| crystal | space group | system | method | remark | result | observed |
|---|---|---|---|---|---|---|
| VTaSi₄ | Cm, monoclinic | using the TaNbSi₄ cell parameters | MS2 | - | density of states within about 0.2 eV of the Fermi level 0.598 states/eV per atom | - |
| NaCa2SbO | P4/mmm | - | MACE-MPA-0+D3(BJ) (machine-learned potential) | without LO-TO splitting | highest zone-center phonon frequency 341 cm-1 | - |
| Na₆OTe₂ | P3̄m1, trigonal | - | r2SCAN+D3(BJ)-ATM | - | calculated band gap 2.08 eV | - |
| In2AuAg | Fm-3m | - | PET-OMAD-S (machine-learned potential) | - | volume 20.0 Å³/atom | - |
| Sc₂MgCAs | P4/mmm, tetragonal | - | DFT-HSE06 | - | bulk modulus 104 GPa | - |
| CsRbCd2P2 | P4mm | +1.6% biaxial strain in the (001) plane, other dimensions held | PET-MAD-S 1.6+D3(BJ) (machine-learned potential) | - | lowest optical phonon at the zone centre (negative if imaginary) 63.25 cm⁻¹ | - |
| ZrRb₂Cl₂I₄ | C2/m, monoclinic | - | PET-OMat-S (machine-learned potential) | - | formation energy -1.60 eV/atom | - |
| Fe₃Co₂ | C2/m, monoclinic | - | DFT-r2SCAN | - | formation energy -0.13 eV/atom | - |
| NbInMg₂O₆ | R3, rhombohedral | using the Mg₂LaNbO₆ cell parameters | MACE-MPA-0 (machine-learned potential) | - | lowest optical phonon at the zone centre (negative if imaginary) 131.1 cm⁻¹ | - |
| CuGaO₂ (copper gallium oxide) | I4̄2d, tetragonal | - | mBEEF | - | volume 11.9 Å³/atom | CuGaO2 (R-3m): volume 11.32 Å³/atom (diffraction) |
| NbO (niobium monoxide) | Pm3̄m, cubic | +0.5% [111] uniaxial strain | DFT-r2SCAN | - | lattice constant a 4.221 Å; density 7.214 g/cm³; mean distance to the nearest neighbour 2.110 Å; shortest distance from O to its first shell of neighbours 2.110 Å; longest distance from O to its first shell of neighbours 2.110 Å; mean transverse strain -0.148 % | unstrained NbO (cubic, Pm-3m): a = 4.211 Å, density 7.3 g/cm³ (theoretical density) |
| WVZr | P4/nmm, tetragonal | using the TiVW cell parameters | DFT-PBEsol | - | phonon-limited resistivity at 300 K 31.0 μΩ cm | - |
| ScTlF₆ | R3̄, rhombohedral | +3.6% strain along [0001], no Poisson relaxation | TM | - | energy relative to the unstrained cell 2.377 meV/atom; uniaxial stress, positive in tension 2.632 GPa | - |
| SiGe | Amm2, orthorhombic | shear strain of +3% between the [100] and [001] directions | DFT-PBEsol | - | lowest optical phonon at the zone centre (negative if imaginary) 64.46 cm⁻¹ | - |
| PdMoTa₄ | P4/mmm, tetragonal | - | MACE-MPA-0 (machine-learned potential) | - | formation energy -0.14 eV/atom | - |
| Be5Pt | F-43m | - | MS2 | doubtful: the gap is so narrow that the bands may be crossed or inverted | calculated band gap 0.04 eV | - |